Calculated properties

[MACE-MPA-0 (machine-learned potential)] TiV3O6 (space group R3), +1% equibiaxial strain in (0001): mean atomic volume = 10.9 Å3/atom
[SCAN] gallium sesquisulfide (space group Imm2): mean atomic volume = 21.7 Å3/atom; vs expt.: Ga2S3 (Cc): volume = 21.34 Å³/atom (294 K, diffraction)
[GGA-PBE] Hf3Zr3CN5 (space group Cm), +1% uniaxial strain along [100]: mean atomic volume = 12.1 Å3/atom
[MACE-MPA-0 (machine-learned potential)] Mg3InGaO6 (space group R3m), uniaxially strained by -4.5% along [0001]: mean atomic volume = 12.0 Å3/atom